DFT results

Calculations on Co<sub>3</sub>Al<sub>2</sub>Si [P-3m1, #164] with DFT (PBEsol) yield an energy of formation of -0.65 eV/atom.
Calculations on InBAsSb [P4/mmm, #123] with PET-MAD-S 1.6 (machine-learned potential) yield an energy of formation of 0.77 eV/atom.
With r2SCAN meta-GGA, we obtain for Fe<sub>3</sub>Sn [Pm-3n, #223] an energy of formation of 0.09 eV/atom.
Calculations on In<sub>2</sub>Te<sub>2</sub>S<sub>3</sub> [C2/m, #12] with PBEsol+D3 (remark: doubtful: it relaxed to a cell whose proportions differ from the given one's by over 8%) yield an energy of formation of -0.36 eV/atom.
Calculations on Ta<sub>4</sub>Ge<sub>3</sub>P [R-3m, #166] with r2SCAN meta-GGA yield an energy of formation of -0.11 eV/atom.
With DFT-LDA, we obtain for PbMgSn<sub>2</sub>SeS<sub>3</sub> [Cm, #8] (remark: doubtful: it includes the strain energy of another functional's geometry) an energy of formation of -0.73 eV/atom.
With MACE-MPA-0 (machine-learned potential), we obtain for AgAuNiSn [P3m1, #156] an energy of formation of 0.13 eV/atom.
With DFT (PBEsol), we obtain for Rh3Ni2Cu [P3m1] an energy of formation of 0.09 eV/atom.
With DFT (PBEsol), we obtain for FePt3Zn2 [P4/mmm] an energy of formation of -0.36 eV/atom.
Calculations on Hf5Bi4 [I4/m] with r²SCAN+rVV10 (remark: doubtful: it includes the strain energy of another functional's geometry) yield an energy of formation of -0.20 eV/atom.
Calculations on YSc<sub>3</sub>InN<sub>5</sub> [Imm2, #44] with BEEF-vdW yield an energy of formation of -1.37 eV/atom.
With HSE06 hybrid DFT, we obtain for Co<sub>2</sub>FeAl [Fm-3m, #225] (remark: doubtful: it includes the strain energy of another functional's geometry) an energy of formation of -0.47 eV/atom. When Co2FeAl (alloy, Pm-3m) is measured, the formation enthalpy is -90 kJ/mol, or -0.2332 eV/atom (298 K, high-temperature direct synthesis calorimetry).
With r2SCAN meta-GGA, we obtain for In<sub>2</sub>Al<sub>4</sub>P<sub>3</sub>Sb<sub>3</sub> [P3m1, #156] an energy of formation of -0.35 eV/atom.
Calculations on Hf<sub>2</sub>Ga<sub>2</sub>C [R-3m, #166] with DFT-LDA yield an energy of formation of -0.60 eV/atom.
Calculations on HfSnMgN [Cmcm] with DFT-LDA (remark: doubtful: it includes the strain energy of another functional's geometry) yield an energy of formation of -0.26 eV/atom.
With HSE06 hybrid DFT, we obtain for SrMg2Li6 [Immm] an energy of formation of 0.05 eV/atom.